Computed values

LaB6 (space group Pm-3m) by PET-OMat-S (machine-learned potential) (remark: without LO-TO splitting) -> highest zone-center phonon frequency 1263 cm⁻¹ [experimental value: highest zone-centre phonon 1234 cm⁻¹ (powder, Raman scattering)]